When HfTi7Si8 [Pm] (-0.5% uniaxial strain along [010]) is calculated with GGA-PBEsol, the mean atomic volume is 14.8 Å3/atom.
We ran PBE+D3(BJ) on hexagonal GaS [P-6m2, no. 187] and found that its mean atomic volume is 21.7 Å3/atom. In the lab, GaS (P63/mmc) shows a volume of 21.57 Å³/atom (diffraction).
We ran GGA-PBE on Tl2MnCoBr6 [P-3m1] (+0.75% biaxial strain in the (0001) plane) and found that its mean atomic volume is 31.1 Å3/atom.
We ran PET-OMat-S (machine-learned potential) on rhombohedral Cd2SeTe [R3m, no. 160] (-1.5% biaxial strain in the (0001) plane) and found that its mean atomic volume is 32.5 Å3/atom.